First-principles data

When cadmium lead sulfide (CdPbS2) (#123) is calculated with LDA, the atomic volume is 22.0 Å³/atom.
When Y4S3O4 (#38) is calculated with GGA-PBEsol, the atomic volume is 16.4 Å³/atom.
We ran HSEsol on C54 TiSi2 (#70) (uniaxial [100] strain of +1.2%) and found that its atomic volume is 13.7 Å³/atom. Measurements on unstrained TiSi2 (Fddd) find a volume of 14.14 Å³/atom (diffraction).
We ran PBE0 on GaAsSSe3 (#1) and found that its atomic volume is 27.5 Å³/atom.
When titanium gallium nitride (Ti6Ga2N) (#164) is calculated with LDA, the atomic volume is 14.0 Å³/atom.
We ran HSE06 on In4GaP4Sb (#44) (external pressure of 4.5 GPa) and found that its atomic volume is 24.7 Å³/atom.
When barium silver sulfide (BaAg2S2) (#164) is calculated with revTPSS, the atomic volume is 23.7 Å³/atom. Experimentally, it has a volume of 23.97 Å³/atom (diffraction).
We ran rev-vdW-DF2 on the Ru-Cu-Pt-Al compound Ru4CuPtAl6 (#12) and found that its atomic volume is 13.5 Å³/atom.